First-principles data

HSE03 gives KMoS2 in P-1 (-1% uniaxial strain along [100]) a calculated smallest direct gap of 1.322 eV.
When MnAl (Pm-3m) is measured, a = 2.98 Å (CsCl type). When MnAl (τ (L1_0), P4/mmm) is measured, the density is 5.2 g/cm³. PBE predicts that MnAl (manganese aluminum) in Pm-3m (remark: not the ground state) has a density of 5.152 g/cm³, a mean distance to the nearest neighbour of 2.579 Å, a lattice constant a of 2.978 Å and a mean distance from the Al site to its 8 nearest neighbours of 2.579 Å.
As measured, unstrained Si3N4 (amorphous) has a static permittivity of 7.5 (298 K). PBEsol predicts that willemite-II silicon nitride (-1% biaxial strain in the (001) plane) has a static permittivity of 9.6.
In the lab, CoTe2 (Pnnm) shows a volume of 21.60 Å³/atom (diffraction). LDA gives 1T-cobalt ditelluride a volume of 21.2 Å³ per atom.